Simulation summary

formula & space group & method & remark & result & expt. \\
\hline
Ca$_2$O$_3$(BrO$_3$)$_3$ & P1, no. 1 & r2SCAN & - & largest atomic moment 0.31 μB & - \\
TaPt3 & Pmmn & PBE & - & volume 15.9 Å³/atom & volume 15.39 Å³/atom (diffraction) \\
MgSiF6 & Fm-3m & r2SCAN & - & net magnetic moment 0.00 μB/atom & - \\
CaMn2O4 & I41/amd & r2SCAN+U & - & formation energy -2.39 eV/atom & - \\
Os2MnAl & Fm-3m & r2SCAN & - & density 14.48 g/cm³; cohesive energy 6.09 eV/atom; states at Fermi level 0.361 per eV per atom & - \\
CsNb$_2$O$_4$ & Pmm2, no. 25 & PBEsol & - & net magnetic moment 0.00 μB/atom & - \\
KNd(SO$_4$)$_2$ & P$\bar{1}$, no. 2 & r2SCAN+rVV10 & 4f levels left out & theoretical band gap 6.35 eV & - \\
BaPb4WO8 & F-43m & r2SCAN & - & density 7.34 g/cm³; energy above competing phases 73 meV/atom; cohesive energy 5.02 eV/atom & - \\
BaBeSi2O6 & P1 & r2SCAN & - & volume 12.0 Å³/atom & - \\
CuSi(OH)$_6$ & P1, no. 1 & r2SCAN+rVV10 & - & volume 6.9 Å³/atom & - \\
BaNiS$_2$ & P4/nmm, no. 129 & r2SCAN+rVV10 & - & net magnetic moment 0.00 μB/atom & - \\
Ba2UZrO6 & Fm-3m & r2SCAN & - & net magnetic moment 0.00 μB/atom & - \\
ArKTeF$_7$ & Cmcm, no. 63 & r2SCAN & - & density 2.83 g/cm³; cohesive energy 3.04 eV/atom & - \\
PrMn$_3$Te$_2$O$_{12}$ & P1, no. 1 & r2SCAN & - & volume 12.3 Å³/atom & - \\
ScCr$_2$ & I4$_1$22, no. 98 & r2SCAN & - & formation energy 0.14 eV/atom & - \\
Pb6Nb2S11 & P-3 & r2SCAN & - & net magnetic moment 0.00 μB/atom & - \\
CsYZnSe$_3$ & Cmcm, no. 63 & r2SCAN+rVV10 & - & volume 29.6 Å³/atom & volume 29.82 Å³/atom (153 K, diffraction) \\
Na$_2$Ca$_2$(CO$_3$)$_3$ & Amm2, no. 38 & PBE0 & - & net magnetic moment 0.00 μB/atom & - \\
A15 V$_3$Si & - & r2SCAN & - & largest atomic moment 0.18 μB; magnetisation 0.17 T; size of the spin polarisation at Fermi level 32 %; lead of parallel spins over the best other order 3.6 meV per magnetic atom & - \\
ScCoNi$_4$ & F$\bar{4}$3m, no. 216 & r2SCAN & - & net magnetic moment 0.56 μB/atom & - \\
Ta$_2$Si & I4/mcm, no. 140 & PBE & - & bulk modulus 215 GPa & - \\
BaCaAl$_2$O$_5$ & P4/mmm, no. 123 & PBE & - & density 4.76 g/cm³; energy above competing phases 155 meV/atom; cohesive energy 5.78 eV/atom & - \\
LaCoO2 & R-3m & PBE & - & density 5.21 g/cm³; energy above competing phases 210 meV/atom; cohesive energy 6.02 eV/atom & - \\
LaMg$_4$Cu & P$\bar{6}$2m, no. 189 & r2SCAN & - & density 3.56 g/cm³; energy above competing phases 11 meV/atom; cohesive energy 2.57 eV/atom; states at Fermi level 0.63 per eV per atom & - \\